{"formula": "C2N2S2Se", "sg": "Pnma, #62", "case": "+2.4% isotropic strain within the (001) plane", "xc": "MACE-MPA-0+D3(BJ) (machine-learned potential)", "volume [Å³/atom]": 20, "experiment": "unstrained C2N2S2Se (Pnma): volume 20.37 Å³/atom (diffraction)"}
{"formula": "TaAsP", "sg": "P2/c, #13", "case": "ε_[010] = -1.6%, uniaxial", "xc": "PBEsol", "remark": "doubtful: the k-mesh, or the interpolation on it, may be too coarse", "energy relative to the unstrained cell [meV/atom]": 2.623, "uniaxial stress, positive in tension [GPa]": -3.497}
{"formula": "Ta2TiSiC4", "sg": "P3m1", "case": "-2% biaxial strain in the (10-10) plane", "xc": "HSE06", "density of states within about 0.2 eV of the Fermi level [states/eV per atom]": 0.284, "energy relative to the unstrained cell [meV/atom]": 9.299, "mean in-plane stress, positive in tension [GPa]": -6.346}
{"formula": "Ag2Ni5Sb", "sg": "I4/mmm, #139", "xc": "r2SCAN", "density [g/cm³]": 9.963, "mean distance to the nearest neighbour [Å]": 2.568, "lattice constant a [Å]": 3.869, "lattice constant c [Å]": 14.05, "mean distance from the Ag site to its 12 nearest neighbours [Å]": 2.708}
{"formula": "C12H20CoN2O12", "sg": "C2/m, #12", "case": "P = 1 GPa", "xc": "r2SCAN+rVV10", "remark": "without LO-TO splitting", "highest zone-center phonon [cm-1]": 3517}
{"formula": "C20H8S2", "sg": "P21/c, #14", "xc": "HSE06+D3", "remark": "doubtful", "electron effective mass [m_e]": 8.30}
{"formula": "VKHFI2", "sg": "Pmmm, #47", "xc": "optB88-vdW", "density of states within about 0.2 eV of the Fermi level [states/eV per atom]": 0.564, "spin polarisation near the Fermi level [%]": 99.99, "largest spin moment on one atom [μB]": 1.976}
{"formula": "PtMo3B4", "sg": "Pmmm, #47", "xc": "PET-OMat-S (machine-learned potential)", "formation energy [eV/atom]": -0.4}
{"formula": "TaLaO4", "sg": "Pbca, #61", "case": "+1.2% isotropic strain within the (001) plane", "xc": "HSE06", "calculated band gap [eV]": 4.2}
{"formula": "B2 IrAl", "sg": "Pm-3m", "case": "+0.75% uniaxial strain along [001]", "xc": "OFR2", "energy relative to the unstrained cell [meV/atom]": 0.656, "uniaxial stress, positive in tension [GPa]": 1.653}
{"formula": "ordered RhAl0.625Ga0.375", "sg": "P1, #1", "case": "P1-type order, 50% pairs of dissimilar atoms", "xc": "PET-OMAD-S+D3(BJ) (machine-learned potential)", "formation energy [eV/atom]": -0.8}
{"formula": "In8Co", "sg": "P-62m, #189", "case": "+0.75% isotropic strain within the (0001) plane", "xc": "r2SCAN", "strain normal to the (0001) plane [%]": -1.135}
{"formula": "CoN2", "sg": "P21/c, #14", "case": "lattice fixed to that of IrN2", "xc": "SCAN+rVV10", "density of states within about 0.4 eV of the Fermi level [states/eV per atom]": 0.217, "spin polarisation near the Fermi level [%]": -30.70, "largest spin moment on one atom [μB]": 1.554}
{"formula": "SrO2", "sg": "Pnma, #62", "xc": "HSE06", "calculated smallest direct gap [eV]": 4.860}
{"formula": "ε-Ti2N", "case": "under biaxial strain of +2.4% in the (110) plane, other dimensions fixed", "xc": "SevenNet-l3i5 (machine-learned potential)", "energy relative to the unstrained cell [meV/atom]": 20.61, "mean in-plane stress, positive in tension [GPa]": 10.37}
{"formula": "SnVTiS6", "sg": "R3, #146", "xc": "LDA", "remark": "doubtful: it includes the strain energy of another functional's geometry", "formation energy [eV/atom]": -1.0}